Crystal & Symmetry & Case & Functional & Result & expt. \\
\hline
Ti$_2$SiC & P4/mmm, #123 & uniaxial strain ε = +1% along [100] & DFT-r2SCAN & lowest optical phonon at the zone centre (negative if imaginary) -92.62 cm⁻¹ & - \\
NiP$_2$ & P2$_1$/c, #14 & - & DFT-r2SCAN & energy of formation -0.33 eV per atom & NiP2 (C2/c): formation enthalpy -129 kJ/mol (powder, thermochemical tables) \\
NiAs-type AlAs & - & - & DFT-r2SCAN & lattice constant a 3.761 Å; lattice constant c 5.901 Å; density 4.681 g/cm³; mean distance to the nearest neighbour 2.625 Å; shortest distance from Al to its first shell of neighbours 2.625 Å; longest distance from Al to its first shell of neighbours 2.625 Å & AlAs (zincblende, F-43m): density 3.7 g/cm³ (298 K) \\
AlGaB$_3$N$_5$ & R3m, #160 & biaxially strained by +1.5% in the (0001) plane & DFT-PBEsol & static permittivity 10.3 & - \\